At the r2SCAN+rVV10 level, Zr3S5Se [R3] shows a lowest optical phonon at the zone centre (negative if imaginary) of 65.52 cm⁻¹.
At the HSE level, LuSb2O4Cl [P4/mmm] shows a theoretical smallest direct gap of 2.452 eV.
At the OFR2 level, LaAuZn2Ge [I4mm] (remark: doubtful: it includes the strain energy of another functional's geometry) shows a formation energy of -0.62 eV/atom.
According to GGA-PBEsol, HfTaTi2N4 [I4/mmm] has a phonon-limited resistivity at 300 K of 23.6 μΩ cm.
According to GGA-PBEsol, Zr3N4 [R-3m] has a lowest optical phonon at the zone centre (negative if imaginary) of 89.31 cm⁻¹, a mean lattice thermal conductivity at 300 K of 8.574 W/(m K), a lattice thermal conductivity across the c axis at 300 K of 9.156 W/(m K) and a mean lattice thermal conductivity at 300 K with a single isotope of each element of 8.678 W/(m K).
According to MS-PBEl, TaS2H [R3m] (remark: doubtful: it includes the strain energy of another functional's geometry) has a formation energy of -0.79 eV/atom.
At the PET-OMat-S (machine-learned potential) level, In2Ga2As3Sb [P3m1] shows a volume of 28.4 Å³/atom.
According to GGA-PBEsol, RbAgZnSe2 [Cmme] (remark: doubtful) has a hole mass (harmonic mean over directions) of 0.515 m_e.
According to GGA-PBEsol, BaSr2Ga4O9 [R32] (remark: doubtful: the cell is unstable against strain in DFT) has an elastic constant C11 of 207.7 GPa, an elastic constant C12 of 172.8 GPa, an elastic constant C13 of 51.39 GPa, an elastic constant C33 of 324.5 GPa and an elastic constant C44 of -646.6 GPa.
At the r²SCAN level, TaSi [P213] shows a volume of 15.8 Å³/atom.
At the r²SCAN level, Ta3Ti3N4 [P4mm] (using the Ta3W3N4 cell parameters) shows a density of states within about 0.2 eV of the Fermi level of 0.449 states/eV per atom.
According to GGA-PBEsol, Sb2S5 [Fdd2] has a mean electron effective mass of 0.96 m_e.
According to RPA@r2SCAN, LaScS2 [P4/mmm] has an energy of mixing from ScS and LaS in the Fm-3m structure of 178.8 meV/atom.
In the lab, Mn2CoIn (F-43m) shows a saturation moment per atom of 0.475 μB (polycrystal, 5 K, SQUID). At the AM05 level, Mn2CoIn [P4mm] shows a net magnetic moment of 1.40 μB/atom.
According to r²SCAN, MgAg2SnS4 [P-42m] (-3% biaxial strain in the (001) plane, other dimensions held) has an energy relative to the unstrained cell of 17.30 meV/atom and a mean in-plane stress, positive in tension of -4.129 GPa.
According to SevenNet-l3i5 (machine-learned potential), HgZnGe2Bi4 [I-4] has a lowest optical phonon at the zone centre (negative if imaginary) of 10.73 cm⁻¹.